Q: What does PET-OMat-S (machine-learned potential) give for K2SnWO6 (P4/mmm)?
A: The bulk modulus is 136 GPa.

Q: What does LDA give for W2Mo (Cmme)?
A: The volume is 15.4 Å³/atom.

Task: estimate the PBEsol result for In2PAs (P3m1).
Answer: density 5.201 g/cm³, mean distance to the nearest neighbour 2.572 Å, lattice constant a 4.222 Å, lattice constant c 6.941 Å and mean distance from the As site to its 4 nearest neighbours 2.617 Å

Q: What does Stillinger-Weber (force field) give for Hg4SeTe3 (R3m) (biaxially strained by -4.5% in the (0001) plane, cell otherwise fixed)?
A: The energy relative to the unstrained cell is 42.83 meV/atom and the mean in-plane stress, positive in tension is -4.910 GPa.

Q: What does PBEsol give for c-sodium thioantimonate (shear strain of +4.5% between the [001] and [110] directions) (remark: without LO-TO splitting)?
A: The highest zone-center phonon frequency is 376 cm-1.

Task: estimate the PBEsol result for TiWAl2 (I4/mmm).
Answer: density of states within about 0.2 eV of the Fermi level 0.534 states/eV per atom and mean Fermi velocity 4.411 10⁵ m/s

Task: estimate the HSE06@PBE result for a two-dimensional (2D) nanosheet of Ga4N3Cl3.
Answer: calculated smallest direct gap 3.927 eV

Task: estimate the PBEsol result for half-Heusler TbNiSb.
Answer: Poisson's ratio (Hill average) 0.256, longitudinal speed of sound in a polycrystal 4.380 km/s, transverse speed of sound in a polycrystal 2.510 km/s and elastic Debye temperature 302.9 K

When CoSi2 (Fm-3m) is measured, the formation enthalpy is -102.9 kJ/mol.
Q: What does LDA give for cobalt disilicide (Cmce) (remark: doubtful: it includes the strain energy of another functional's geometry)?
A: The formation energy is -0.57 eV/atom.

Q: What does PBE give for CuCdZn2O4 (Pm)?
A: The volume is 13.3 Å³/atom.

Q: What does PBEsol give for WTaAg2 (Imm2) (at 3 GPa)?
A: The calculated band gap is 0.00 eV.

Q: What does PET-OMAD-S (machine-learned potential) give for YInGa2O6 (P-3m1) (+3% isotropic strain within the (0001) plane)?
A: The volume is 12.2 Å³/atom.

Q: What does rev-vdW-DF2 give for ZrReS4 (P-6m2) (under 2 GPa pressure)?
A: The volume is 19.1 Å³/atom.

Task: estimate the PBE0 result for Mg2SSe (P-4m2).
Answer: calculated smallest direct gap 4.519 eV

Task: estimate the PBE result for K2TaNbO6 (R3m) (-4.5% isotropic strain within the (11-20) plane).
Answer: volume 12.5 Å³/atom

Task: estimate the PBE result for MnCo4Ni3 (P-4m2) (-1% uniaxial strain along [001]).
Answer: lattice constant a 3.569 Å, lattice constant c 6.979 Å, density 8.721 g/cm³, mean distance to the nearest neighbour 2.477 Å, shortest distance from Mn to its first shell of neighbours 2.523 Å and longest distance from Mn to its first shell of neighbours 2.533 Å

Task: estimate the PBEsol result for Pb4SnTe5 (C2/m) (remark: doubtful).
Answer: hole mass (harmonic mean over directions) 0.090 m_e

Task: estimate the HSE06 result for YScAl2N4 (Pmm2) (uniaxial strain ε = -4.5% along [100]).
Answer: calculated band gap 1.65 eV

Task: estimate the PBE result for CoNiGe2 (Pmc21).
Answer: volume 13.5 Å³/atom

Q: What does PW91 give for MgO (Fm-3m) (+1.5% uniaxial strain along [110], other dimensions held)?
A: The mean electron effective mass is 0.34 m_e.

When unstrained MgTe (P63mc) is measured, a = 4.54, c = 7.395 Å. When unstrained MgTe (wurtzite, P63mc) is measured, the density is 3.86 g/cm³ (calculated density).
Task: estimate the PBE result for wurtzite magnesium telluride (-0.75% isotropic strain within the (0001) plane).
Answer: lattice constant a 4.572 Å, lattice constant c 7.547 Å, density 3.693 g/cm³, mean distance to the nearest neighbour 2.806 Å, shortest distance from Te to its first shell of neighbours 2.806 Å and longest distance from Te to its first shell of neighbours 2.820 Å

In the lab, unstrained CoAl2O4 (spinel, Fd-3m) shows an ordered moment of 1.9 μB (for Co, 3 K, neutron powder diffraction).
Task: estimate the PBEsol result for CoAl2O4 (Fd-3m) (+3.6% biaxial strain in the (001) plane).
Answer: largest spin moment on one atom 2.341 μB, energy relative to the unstrained cell 19.24 meV/atom and mean in-plane stress, positive in tension 8.888 GPa

Q: What does PET-MAD-S 1.6 (machine-learned potential) give for Ta3NbC4 (I4/mmm)?
A: The elastic constant C44 is 88.16 GPa, the Poisson's ratio (Hill average) is 0.267, the longitudinal speed of sound in a polycrystal is 5.858 km/s, the transverse speed of sound in a polycrystal is 3.301 km/s and the elastic Debye temperature is 489.5 K.

Task: estimate the PBE result for Sr2ZnS3 (Pnma) (+1.2% isotropic strain within the (001) plane).
Answer: longest distance from S to its first shell of neighbours 2.440 Å and strain normal to the (001) plane -0.905 %

Measurements on unstrained Fe0.5Ni0.5 (alloy, Fm-3m) find an ordered moment of 2.6 μB (for Fe, neutron diffraction and magnetometry).
Task: estimate the PBEsol result for tetrataenite (FeNi) (-2% isotropic strain within the (001) plane).
Answer: density of states within about 0.2 eV of the Fermi level 0.646 states/eV per atom, mean Fermi velocity 4.540 10⁵ m/s, spin polarisation near the Fermi level -22.04 %, largest spin moment on one atom 2.444 μB and mean in-plane stress, positive in tension -5.453 GPa

Q: What does SevenNet-l3i5 (machine-learned potential) give for ZrHf3O8 (Cm)?
A: The lowest optical phonon at the zone centre (negative if imaginary) is 63.17 cm⁻¹.

Task: estimate the PBE result for TiV2NbO8 (Pm) (+2.25% shear strain between [010] and [100]) (remark: doubtful: the cells may differ in a second way, such as a distortion that only some of them made, so their differences needn't come from the stated change).
Answer: shortest distance from Ti to its first shell of neighbours 1.878 Å and longest distance from Ti to its first shell of neighbours 1.974 Å

Q: What does PBE give for V7Cu3B2C6 (P6/mmm)?
A: The net magnetic moment is 0.00 μB/atom.

Measurements on unstrained ScN (Fm-3m) find a Debye temperature of 721 K.
Task: estimate the r2SCAN result for ScN (F-43m) (on the lattice of InN).
Answer: Poisson's ratio (Hill average) 0.308, longitudinal speed of sound in a polycrystal 7.641 km/s, transverse speed of sound in a polycrystal 4.027 km/s and elastic Debye temperature 535.6 K

Q: What does PBEsol give for Li2PdAl (F-43m) (lattice parameters set to Li2AgAl values) (remark: without LO-TO splitting)?
A: The highest zone-center phonon frequency is 396 cm-1.

Task: estimate the HSE06@PBE result for CsH2SbO4 (P2_1) (biaxially strained by -2.25% in the (001) plane, cell otherwise fixed).
Answer: calculated smallest direct gap 4.619 eV

Q: What does PBE+D3(BJ) give for WMo2ReS8 (P3m1)?
A: The formation energy is -0.85 eV/atom.